Computed values

| Formula | Symmetry | Case | experiment | Functional | Remark | Result |
|---|---|---|---|---|---|---|
| 6H-ZnSe | No. 186 | +1.5% strain applied along the [1-100] axis | - | PBEsol | - | ⟨ε⊥⟩ -0.443 % |
| zinc mercury fluoride (ZnHgF3) | No. 167 | - | - | r2SCAN | doubtful: it includes the strain energy of another functional's geometry | formation energy -1.88 eV/atom |
| ordered SrZr0.5Ti0.5O3 | No. 225 | -1% strain applied along the [001] axis | - | RPBE | - | calculated VBM–CBM gap 2.45 eV |
| ordered Hf0.5Zr0.5GeO4 | No. 3 | +1% biaxial strain parallel to (100) | - | r2SCAN | - | longest Hf bond length in the first coordination shell 2.080 Å; ε⊥ (normal to the (100) plane) -1.159 % |
| MgTa2O6 | P42/mnm | +1.6% uniaxial strain along [001] | - | PBEsol | doubtful: the k-points may have missed a band edge, or a crossing of bands | average electron effective mass 1.36 m0 |
| cadmium iron oxide (CdFeO2) | No. 123 | 3 GPa | - | PW91+U | - | calculated VBM–CBM gap 0.00 eV |
| MnPtGa | P63/mmc | +1% uniaxial strain along [1-100], other dimensions held | unstrained MnPtGa (Ni2In type, P63/mmc): saturation moment per atom 0.8767 μB (powder, 4 K, VSM magnetometry) | PBEsol | - | magnetic moment per atom 1.14 Bohr magnetons per atom |
| alpha-V2Zn3O8 | - | +2.4% biaxial strain parallel to (100) | unstrained V2Zn3O8 (Cmce): band gap 2.96 eV (powder, UV-vis absorption edge with integrating sphere) | PBE | - | calculated smallest valence-to-conduction band gap at the same k-point 2.717 eV |
| Mg2PdZn | P4/mmm | -2% uniaxial strain along [110] | - | PBE | - | DOS within ~0.2 eV of EF 0.307 states/eV per atom; axial stress under uniaxial loading (tensile positive) -2.435 GPa |
| Sn6S5Se | No. 164 | - | - | PBEsol | - | crystallographic density Dx 5.472 g/cm^3; average nearest-neighbor distance ⟨dNN⟩ 2.880 Å; cell parameter a 4.083 Å; lattice constant c 19.99 Å; average distance from the Sn site to its 6 nearest neighbors 2.887 Å |
| barium iron nickel carbide (BaFe3NiC) | No. 191 | - | - | PBE | - | formation energy 0.29 eV/atom |
| chalcopyrite InLiSe2 | - | - | - | r2SCAN | - | V/N 26.3 Å³/atom |
| gallium aluminum nitride (GaAl2N3) | No. 156 | [11-20], [1-100] shear strain component = +1.5% | - | r2SCAN | doubtful | reciprocal of the direction-averaged inverse hole effective mass 0.654 m0 |
| ordered Ba0.5Sr0.5TiO3 | No. 225 | -1.2% biaxial strain parallel to (110) | - | rigid-ion Morse (force field) | - | V/N 12.3 Å³/atom |
| ordered AlP0.25As0.75 | No. 8 | - | - | PBE+D3(BJ) | doubtful | average electron effective mass 0.32 m0 |
| ordered In0.5Ga0.5S | - | 2D slab | - | PBE | - | average electron effective mass 0.24 m0 |